Simulation summary

1. B3BiAsSb (space group P3m1), (11-20) surface, 7.3 Å film: HSE06 calculated lowest direct band-gap energy E_dir 1.278 eV
2. YAl4N5 (space group Immm, orthorhombic): GGA-PBEsol ΔH_f -1.3 eV atom⁻¹
3. HfC(11-20) surface (space group P6_3mc, hexagonal), thickness t = 7.6 Å: LDA workfunction 3.7 eV [measured: HfC (Fm-3m): work function 4.63 eV]
4. ZrTiSn2S8, freestanding sheet: GGA-PBE mean NN distance 2.513 Å, thickness d from the bottommost to the topmost atom 2.977 Å, unit-cell parameter a 7.243 Å, b lattice parameter 12.79 Å, Ti–neighbour distance averaged over the 6 closest atoms 2.479 Å, Zr–neighbour distance averaged over the 6 closest atoms 2.584 Å